First-principles data

GGA-PBE predicts that a (010)-oriented Ag₃O₄ surface in P2₁/c, no. 14 (13.8 Å thick film) has a WF of 6.06 eV.
LDA predicts that a (100)-oriented CoFe surface in Cmmm, no. 65 (7.0 Å thick film) has a WF of 3.69 eV.
LDA gives the (100) surface of CaBe2Ge2 in P4/nmm (8.1 Å film) a WF of 4.25 eV.
r²SCAN gives a (101)-oriented RhPb₂ surface in I4/mcm, no. 140 (8.9 Å thick film) a WF of 4.03 eV.
In the lab, Ni (Fm-3m) shows a work function of 5.04 eV. vdW-DF-cx gives a (101̄0)-oriented hexagonal close-packed Ni surface (8.5 Å thick film) a WF of 4.83 eV.
When the (111) surface of Pd (Fm-3m) is measured, the work function is 5.68 eV (single crystal, (111) face, photoelectron threshold yield in ultrahigh vacuum). GGA-PBEsol predicts that the (111) surface of Pd in Fm-3m (11.2 Å film) has a WF of 5.37 eV.
GGA-PBE gives a (112̄0)-oriented Y₂ClF surface in R3m, no. 160 (3.7 Å thick film) a WF of 3.09 eV.
revPBE predicts that a Te-on-I substitution (TeI) (next to 3 Ni) in a sheet of FeNiI₄ (6.25% Te doping) has a WF of 4.71 eV.